## RuFeSrBaO6 (F-43m), periodic 1/1 multilayer
DFT (r2SCAN) results
remark: not the ground state; doubtful: two programs disagree under PBEsol
magnetization M: 0.80 μB/atom

## AlGaO3 (R3c)
B3PW91 results
theoretical E_gap: 6.14 eV
measured: AlGaO3 (alloy, R-3c): band gap = 6.45 eV (film, XPS energy-loss onset)

## PtPdSe4 (Pca21), periodic 2/2 multilayer
PET-OMAD-S (machine-learned potential) results
G_VRH: 18.88 GPa
Young's modulus E in the Hill approximation: 53.35 GPa
isotropic Poisson ratio (VRH): 0.413
polycrystalline longitudinal sound velocity: 3.788 km/s
speed of sound (shear waves, polycrystal): 1.461 km/s
θ_D from the mean sound velocity: 183.8 K

## InAgSeS (Pm), periodic 1/1 multilayer
AM05 results
average DOS within approximately ±0.4 eV of the Fermi level: 0.180 states/eV per atom

## CaNaCl3 (R3c)
MACE-MPA-0 (machine-learned potential) results
incompressibility: 23 GPa

## Ti4GeB2P (P-6m2)
DFT (r2SCAN) results
theoretical E_gap: 0.00 eV

## GaZnRu2Cr (Pmmn), periodic 2/2 multilayer
DFT-PBEsol results
magnetization M: 0.22 μB/atom

## CuNi3 (Imm2)
DFT (r2SCAN) results
magnetization M: 0.44 μB/atom

## post-perovskite MgGeO3
hybrid DFT (HSE06) results
theoretical E_gap: 4.81 eV
measured: MgGeO3 (Pbca): optical gap = 5.68 eV (polycrystal, 295 K, diffuse reflectance)

## Fe2WMoTa4 (P4/mmm), periodic 1/1 multilayer
DFT-PBEsol results
magnetization M: 0.15 μB/atom

## Ni2Co2Nb3Ta (I4mm), periodic 1/1 multilayer
SevenNet-l3i5 (machine-learned potential) results
formation enthalpy: -0.16 eV per atom

## Ga3Pd2 (P-3m1)
PET-OMat-S (machine-learned potential) results
elastic stiffness constant C44: 24.86 GPa
frequency of the highest optical mode at Γ in the computed cell: 205.5 cm-1
isotropic Poisson ratio (VRH): 0.364
polycrystalline longitudinal sound velocity: 4.079 km/s
speed of sound (shear waves, polycrystal): 1.886 km/s
θ_D from the mean sound velocity: 246.0 K

## 3R β-CuCNS
DFT (LDA) results
CBM effective mass: 0.49 m_e

## HfGeO4 (I41/a)
TASK results
CBM effective mass: 0.79 m_e

## AlRuFeP (Pmm2), periodic 1/1 multilayer
DFT (r2SCAN) results
magnetization M: 0.43 μB/atom

## TiTaCN (C2/m)
HISS results
average DOS within approximately ±0.4 eV of the Fermi level: 0.282 states/eV per atom

## W2Co5Ir5 (Pmma), 2 + 2 superlattice
DFT-PBEsol results
average DOS within approximately ±0.4 eV of the Fermi level: 1.066 states/eV per atom
electron spin polarization in an energy window around E_F: -10.76 %

## CuYMgAs2 (P3m1)
DFT (r2SCAN) results
remark: doubtful
incompressibility: 71 GPa

## AlRe2V2W (Imm2), periodic 1/1 multilayer
MACE-MPA-0 (machine-learned potential) results
θ_D from the mean sound velocity: 331.6 K

## B19 IrW
DFT (r2SCAN) results
average DOS within approximately ±0.4 eV of the Fermi level: 0.608 states/eV per atom

## AlB2 (P6/mmm)
DFT-PBEsol results
volume per atom: 8.5 Å³/atom

## FeNb2 (I4/mmm)
hybrid DFT (HSE06) results
theoretical E_gap: 0.00 eV

## Zn3Ta (P-6m2)
DFT-PBEsol results
formation enthalpy: 0.06 eV per atom

## Ni2ZrHfSi4 (P4mm)
DFT (r2SCAN) results
formation enthalpy: -0.65 eV per atom